* Heusler NbCo2Al (space group Fm-3m), uniaxial [001] strain of -1%: PET-OMat-S (machine-learned potential) strain energy per atom 0.946 meV atom⁻¹, tension-positive uniaxial stress -2.316 GPa
* yttrium aluminum oxide Y3AlO6 (space group R3): PBEsol low-frequency dielectric constant 16.3
* Hg2MgSTe2 (space group I-4m2): PBEsol (remark: without LO-TO splitting) top zone-centre optical mode 275 1/cm
* Ca2VInAl2S8 (space group P-42m): r2SCAN (remark: doubtful) hole conductivity effective mass (directional harmonic mean) 1.543 m₀
* WAs2 (space group C2/m), +1.2% biaxial strain in the (100) plane: HSE06 D(E) averaged from about 0.2 eV below to about 0.2 eV above E_F 0.242 states/eV per atom
* yttrium aluminum silicide Y2Al3Si2 (space group C2/m), -3.6% equibiaxial strain in (100), other strain components zero: r2SCAN D(E) averaged from about 0.2 eV below to about 0.2 eV above E_F 0.276 states/eV per atom, strain energy per atom 39.63 meV atom⁻¹, mean in-plane stress (negative in compression) -10.03 GPa
* GeF4 (space group I-43m), P = 3 GPa: AK13 median of the optical transition energies 15.50 eV
* Bi3SbSe3 (space group P2_1/m): PBEsol theoretical band-gap energy 0.44 eV
* In3BP2Sb2 (space group Cm): r2SCAN average nearest-neighbor distance at the 4-coordinate B site 2.297 Å
* cadmium scandium tin oxide CdSc2SnO6 (space group R3), uniaxial [0001] strain of +1%: r2SCAN strong-absorption edge at α = 10 × 10⁴ cm⁻¹ 4.473 eV, optical reflectance for 589 nm light 12.79 %, n at 589 nm 2.114, absorption index k at 589 nm 0.000, n at 193 nm 2.482, absorption index k at 193 nm 1.323
* antiperovskite La3InN, (001) biaxial strain, ε = +1.5%: AM05 theoretical band-gap energy 0.00 eV
* CuSbN2 (space group I-42d): vdW-DF2 Voigt–Reuss–Hill shear modulus 40.00 GPa, Hill-averaged Young's modulus 105.8 GPa, C11 126.5 GPa, C12 82.33 GPa, C13 84.15 GPa, C33 145.7 GPa
* 4H-SnS2 (space group P6_3mc): MACE-MPA-0+D3(BJ) (machine-learned potential) volume per atom 22.2 A^3/atom
* C18H8N4O2 (space group C2/m): HSE06+D3(BJ) theoretical lowest direct bandgap 2.815 eV
* GeBi2Te4 (space group R3m), ordered, space group R3m, 20% unlike pairs: r²SCAN+rVV10 volume per atom 32.7 A^3/atom [measured: GeBi2Te4 (R-3m): volume 29.61 Å³/atom (diffraction)]
* Ga3Al2As5 (space group I-4m2), +3% uniaxial strain along [100], other dimensions held: TPSS hole conductivity effective mass (directional harmonic mean) 0.145 m₀, strain energy per atom 7.799 meV atom⁻¹, tension-positive uniaxial stress 3.579 GPa